At the DFT-r2SCAN level, ZnMgSe2 (P1) shows a mean electron effective mass of 0.17 electron masses. At the r2SCAN+D3(BJ) level, BiNS2F6 (Cmmm) (remark: doubtful) shows a mean electron effective mass of 1.96 electron masses. According to DFT-PBEsol, Ba3SrGe2O8 (Amm2) (strained +4.5% in shear between [100] and [010]) has a mean electron effective mass of 0.42 electron masses. According to vdW-DF2, CaZnO2 (Pmmn) has a mean electron effective mass of 0.33 electron masses. According to r2SCAN+D3(BJ), MgSb4O8 (P-1) has a mean electron effective mass of 1.07 electron masses. At the DFT-HSE06 level, Bi2S3 (P31c) (-0.8% biaxial strain in the (0001) plane) shows a mean electron effective mass of 0.25 electron masses. In the lab, Bi2S3 (Pnma) shows an electron mass of 0.76 m_e (polycrystal, 3.4e+19 carriers per cm³, 295 K). At the DFT-r2SCAN level, Sr4Hf3O10 (I4/mmm) (biaxially strained by +1% in the (110) plane) shows a mean electron effective mass of 0.51 electron masses. According to optB88-vdW, Bi2Se3 (P2_1/m) has a mean electron effective mass of 0.17 electron masses. Experimentally, Bi2Se3 (trigonal, R-3m) has an electron mass of 0.15 m_e (density-of-states). At the r2SCAN+D3(BJ) level, C7H3ClN2O2 (P-1) (biaxially strained by +1.5% in the (001) plane) shows a mean electron effective mass of 8.98 electron masses. According to DFT (LDA), BaSnF6 (Fm-3m) (biaxially strained by -1.6% in the (111) plane) has a mean electron effective mass of 0.72 electron masses. According to PBEsol+D3(BJ), Al4PAs3 (Amm2) has a mean electron effective mass of 0.37 electron masses. According to DFT (LDA), MgCd2Zn2O5 (Cm) has a mean electron effective mass of 0.10 electron masses. According to r2SCAN+D4, C14H12O8S4 (P-1) (at 3 GPa) (remark: doubtful) has a mean electron effective mass of 3.67 electron masses. At the r2SCAN+rVV10 level, C6H12N2S4Sn (C2/c) shows a mean electron effective mass of 2.03 electron masses. At the DFT-PBEsol level, Al4CO4 (Cmc2_1) (biaxially strained by +1% in the (001) plane) shows a mean electron effective mass of 0.38 electron masses. At the r2SCAN+rVV10 level, Cd2Ti2SnO8 (C2/m) shows a mean electron effective mass of 0.65 electron masses. At the DFT-PBEsol level, Cd5ZnS3Se3 (P3m1) (-0.75% biaxial strain in the (10-10) plane) shows a mean electron effective mass of 0.09 electron masses. At the HLE16 level, BaZn2O3 (Immm) shows a mean electron effective mass of 0.38 electron masses. At the DFT-PBEsol level, GdVO4 (I4_1/amd) (biaxially strained by +1.5% in the (100) plane) shows a mean electron effective mass of 1.05 electron masses. According to HSEsol, CaZn2O3 (Immm) (in the unit cell of SrZn2O3) has a mean electron effective mass of 0.30 electron masses. At the HSEsol level, HgF (I4/mmm) shows a mean electron effective mass of 0.40 electron masses. At the DFT-r2SCAN level, Na2ScFeO4 (P2/m) (remark: doubtful) shows a mean electron effective mass of 1.86 electron masses. According to HSE06+D3(BJ), C12H8AuN5O3 (C2) has a mean electron effective mass of 3.60 electron masses. According to DFT-PBEsol, Mg7SnO8 (R-3m) has a mean electron effective mass of 0.76 electron masses. At the DFT-r2SCAN level, Ge2TeS3 (C2) (uniaxial strain ∥ [010]: +0.5%) shows a mean electron effective mass of 0.77 electron masses. At the DFT-PBEsol level, BaCdMnO4 (Fmm2) (remark: doubtful: it relaxed to a cell whose proportions differ from the given one's by over 8%) shows a mean electron effective mass of 0.39 electron masses. At the TASK level, C7H8Cl2O4 (C2) (at 4 GPa) (remark: doubtful) shows a mean electron effective mass of 4.59 electron masses. According to r2SCAN+D4, thiourea (CH4N2S) (Pnma) (at 8 GPa) has a mean electron effective mass of 1.15 electron masses. According to PBEsol+D3(BJ), CdB2O4 (I4/m) has a mean electron effective mass of 0.60 electron masses. At the GLLB-SC level, PbMg2ZnTe4 (Pmm2) shows a mean electron effective mass of 0.55 electron masses. According to sX-LDA, C5H7F2N5 (Pnma) (remark: doubtful) has a mean electron effective mass of 4.89 electron masses. According to DFT-PBEsol, Mg2Cd4Se2S3Te (Cm) (strained +1.8% in shear between [100] and [010]) has a mean electron effective mass of 0.12 electron masses.